Simulation summary

TiNb2Ga4 (space group I4/mmm), W substituting for Ti, 1 in 4 by mBEEF (remark: doubtful: it includes the strain energy of another functional's geometry) → substitution energy 2.76 eV
Ta3B4 (space group Immm) by r²SCAN → lattice constant a 3.133 Å, lattice constant b 3.288 Å, lattice constant c 14.01 Å, density 13.49 g/cm³, mean distance to the nearest neighbour 2.063 Å, mean distance from Ta to its 7 nearest neighbours 2.414 Å; vs lab value: a = 3.133 Å (on the paper's own axes), density = 13.6 g/cm³ (Nb3B4 type, X-ray)
BiSb2GaSe6, neutral Sb vacancy defect (Vac(Sb)) (5-fold site) in a sheet, 20 atoms/cell by DFT-LDA (remark: doubtful) → ionization energy 5.53 eV
La2IrAu3Al4 (space group C222), Ag substituting for Au (4-fold site), 1 in 9 by r²SCAN → density of states within about 0.4 eV of the Fermi level 0.528 states/eV per atom
Sc2W2C3(110) (space group C2/m, no. 12), 9.1 Å thin film by WC → density of states within about 0.2 eV of the Fermi level 0.589 states/eV per atom
CaNiO3(100) (space group I4/mcm, no. 140), 5.0 Å thin film by GGA-PBEsol → surface energy 0.84 J/m²
TaCo2NiSi5 (space group P3m1), (11-20) surface, 7.6 Å film by BLYP (remark: doubtful: it includes the strain energy of another functional's geometry) → surface energy 1.25 J/m²
CaLaS2, (110) thin film, thickness ≈ 12 Å, indexed as {100} in the underlying cubic cell, Mg substituted for the outermost Ca by MS0 → density of states within about 0.2 eV of the Fermi level 0.390 states/eV per atom
AgCuF6 (space group R-3, no. 148) by HISS → largest spin moment on one atom 1.321 μB
NbMoAs2 (space group Pc, no. 7) by GGA-PBEsol → density of states within about 0.4 eV of the Fermi level 0.505 states/eV per atom, shear modulus (Hill average) 101.0 GPa, Young's modulus (Hill average) 257.2 GPa, Poisson's ratio (Hill average) 0.274, longitudinal speed of sound in a polycrystal 6.159 km/s, transverse speed of sound in a polycrystal 3.437 km/s
Cd2HgS3 (space group P1), Bi substituting for Hg, 1 in 6 by r²SCAN → lattice constant a 5.941 Å, lattice constant b 7.261 Å, lattice constant c 8.397 Å, mean distance from the doped site to its 4 nearest neighbours 2.719 Å, change in volume per atom 2.356 %
Zr2TiSnTe8 (space group P2/m, no. 10), two-dimensional crystal, 1-layer slab by rVV10 → work function 5.26 eV
Ta2Nb4C3N3 (space group P-3m1, no. 164), neutral native C interstitial (C(i)), 48 atoms/cell by GGA-PBEsol → density of states within about 0.4 eV of the Fermi level 0.329 states/eV per atom
Mo3Rh5 (space group Amm2, no. 38), neutral Rh vacancy defect (Vac(Rh)) (site 2 of 3), 32 atoms/cell by GGA-PBEsol → density of states within about 0.4 eV of the Fermi level 0.827 states/eV per atom
Hf2Pt3 (space group Fmmm, no. 69) by r²SCAN → lattice constant a 4.881 Å, lattice constant b 4.891 Å, lattice constant c 14.69 Å, density 17.85 g/cm³, mean distance to the nearest neighbour 2.755 Å, mean distance from Hf to its 14 nearest neighbours 3.044 Å
LaAgAl4Ge2 (space group R-3m, no. 166), neutral Ge vacancy defect (Vac(Ge)), 32 atoms/cell by r²SCAN → mean outward shift of the defect site's first shell of neighbours -0.219 Å, largest shift of a host atom 0.598 Å
GeSi7 (space group R-3m, no. 166), Mg on the Si site (Mg(Si)) (next to 6 Si), 1-in-28 replacement by optB88-vdW → density of states within about 0.4 eV of the Fermi level 0.491 states/eV per atom
La4Sn2O(100) (space group I4/mmm, no. 139), 9.6 Å thin film by HSE → work function 2.79 eV
ScMn2Al5 (space group I4/mmm), (100) surface, 7.8 Å film by r²SCAN → mean distance to the nearest neighbour 2.671 Å, distance between the film's outermost nuclei 6.372 Å, shortest distance between two atoms 2.580 Å
Au8Ag3Ga2 (space group Cmmm), neutral Ag vacancy (12-fold site), 26-atom cell by r2SCAN+SOC → density of states within about 0.4 eV of the Fermi level 0.302 states/eV per atom
Zr4Si4Te2SeS (space group I4mm, no. 107) by r²SCAN → bulk modulus 59 GPa
CaY2HfAs4 (space group P2/m, no. 10), Ta on the Hf site (Ta(Hf)), 1-in-4 replacement by HSE → substitution energy 2.06 eV
CuCo2As2O8(001) (space group P-1, no. 2), 18.7 Å thin film by GGA-PBEsol → magnetic moment 0.54 μB per atom
Zn4Cd3InGa4 (space group I4mm, no. 107) by GGA-PBEsol → volume 18.5 Å³ per atom